Simulation summary

GGA-PBEsol predicts that MgCd (Pm-3m) has a density of states within about 0.2 eV of the Fermi level of 0.339 states/eV per atom and a mean Fermi velocity of 12.45 10⁵ m/s.
GGA-PBEsol gives ScBi2FeO6 (R3) (+1.5% biaxial strain in the (0001) plane) (remark: not the ground state) a net magnetic moment of 0.50 μB/atom.
r²SCAN gives TiSn3S4Se4 (C2/m) (+1.2% uniaxial strain along [001]) a volume of 24.8 Å³/atom.
GGA-PBE predicts that GaAlSb2 (P-4m2) (on the lattice of GaAlBi2) has a mean distance to the nearest neighbour of 2.790 Å and a mean distance from the Sb site to its 4 nearest neighbours of 2.791 Å.
PET-OMAD-S (machine-learned potential) gives Zr2GeSiO8 (I-4) (-2% uniaxial strain along [100]) an energy relative to the unstrained cell of 3.482 meV/atom and a uniaxial stress, positive in tension of -5.558 GPa.
GGA-PBE gives RuNbO4 (Cmmm) a density of 6.233 g/cm³, a mean distance to the nearest neighbour of 2.014 Å, a lattice constant a of 6.698 Å, a lattice constant b of 6.736 Å, a lattice constant c of 3.047 Å and a mean distance from the Ru site to its 6 nearest neighbours of 2.036 Å.
SevenNet-0 (machine-learned potential) predicts that HfWO5 (Pm) has a volume of 14.3 Å³/atom.
GGA-PBEsol gives Ga3AlO6 (R3) (+1.5% uniaxial strain along [0001]) a static dielectric constant of 14.1.
PW91 gives ζ-Mn2N (Pbcn) (+2.4% uniaxial strain along [001]) a density of states within about 0.4 eV of the Fermi level of 0.872 states/eV per atom, a spin polarisation near the Fermi level of 4.54 % and a largest spin moment on one atom of 1.989 μB. When unstrained Mn2N (orthorhombic, Pbcn) is measured, the ordered moment is 1.6 μB (for Mn, 120 K).
LDA gives B6N5P (R32) (remark: doubtful: it includes the strain energy of another functional's geometry) a formation energy of -1.04 eV/atom.
GGA-PBE gives body-centered cubic Rb a bulk modulus of 3 GPa. As measured, it has a bulk modulus of 2.5 GPa (bcc).
LDA predicts that CeTi (R-3m) has a density of states within about 0.2 eV of the Fermi level of 2.609 states/eV per atom and a mean Fermi velocity of 2.357 10⁵ m/s.
GGA-PBE gives In2V2O3S3 (C2) (no spin) a density of states within about 0.4 eV of the Fermi level of 0.609 states/eV per atom and an energy relative to the ferromagnetic start of 250.5 meV per V atom.
revPBE predicts that BaSrZr2O6 (Amm2) has a calculated band gap of 3.37 eV.
GW (G0W0@PBE) gives MgZnO2 (P-4m2) a calculated smallest direct gap of 3.757 eV. In the lab, MgZnO2 (alloy, P63mc) shows a band gap of 4.5 eV (film).
GGA-PBEsol gives InS (P63mc) a mean Fermi velocity of 4.201 10⁵ m/s and an energy relative to the Pnnm structure of 247.6 meV/atom.
SevenNet-0 (machine-learned potential) predicts that Ca2MnFeSi2 (P-4m2) (+6.75% shear strain between [001] and [100]) has an energy relative to the unstrained cell of 8.472 meV/atom and a shear stress of 2.034 GPa.
GGA-PBE gives NaBiF2Br2 (P4mm) (+1% biaxial strain in the (001) plane) a strain normal to the (001) plane of -1.330 %.
PET-OMat-S (machine-learned potential) gives BaMnSn2 (I4/mmm) a shear modulus (Hill average) of 14.19 GPa, a Young's modulus (Hill average) of 36.99 GPa, a Poisson's ratio (Hill average) of 0.303, a longitudinal speed of sound in a polycrystal of 2.990 km/s, a transverse speed of sound in a polycrystal of 1.589 km/s and an elastic Debye temperature of 167.0 K.
GGA-PBE gives YLuO3 (R3c) (+1.5% uniaxial strain along [11-20]) (remark: doubtful) a hole mass (harmonic mean over directions) of 1.832 m_e.
LDA gives In2AlAs2Sb (P3m1) (at 2 GPa) (remark: without LO-TO splitting) a highest zone-center phonon frequency of 322 cm-1.
MACE-MPA-0 (machine-learned potential) gives Sc5BN6 (R32) a bulk modulus of 155 GPa.
GGA-PBE gives LiAgPbN2 (P-4m2) a shear modulus (Hill average) of 26.58 GPa, a Young's modulus (Hill average) of 70.65 GPa, an elastic constant C11 of 120.3 GPa, an elastic constant C12 of 73.01 GPa, an elastic constant C13 of 41.43 GPa and an elastic constant C33 of 88.08 GPa.
GW (G0W0@PBE) predicts that LiLaV2O7 (I-4m2) has a calculated band gap of 1.69 eV.
CHGNet 0.3.0 (machine-learned potential) predicts that rock-salt SrO (-2% uniaxial strain along [001]) has an energy relative to the unstrained cell of 2.979 meV/atom and a uniaxial stress, positive in tension of -2.839 GPa.
PBE0 predicts that Sc2InAlO6 (R3) has a calculated band gap of 5.94 eV.
PBE+D3(BJ) predicts that P-Cu2WS4 (-3% biaxial strain in the (001) plane) has a lattice constant a of 5.218 Å, a lattice constant c of 5.157 Å, a density of 5.194 g/cm³, a mean distance to the nearest neighbour of 2.253 Å, a shortest distance from W to its first shell of neighbours of 2.242 Å and a longest distance from W to its first shell of neighbours of 2.242 Å. Experiment gives unstrained Cu2WS4 (P-42m) a = 5.415, c = 5.255 Å (powder XRD).
optB88-vdW gives CrTaS4 (P-6m2) a lowest optical phonon at the zone centre (negative if imaginary) of 24.61 cm⁻¹.
GGA-PBE predicts that SnC (P63mc) has an elastic constant C33 of 274.6 GPa and an elastic constant C44 of 73.80 GPa.
GGA-PBE predicts that SrTiN2 (P4/nmm) has a calculated band gap of 0.81 eV. In experiments on it, the band gap is 1.63 eV (polycrystal, optical absorption edge).
PBE+D3(BJ) predicts that WVS2Te2 (P3m1) has a net magnetic moment of 0.12 μB/atom.
r²SCAN gives SrC2N2Te2 (C2/c) a volume of 24.1 Å³/atom.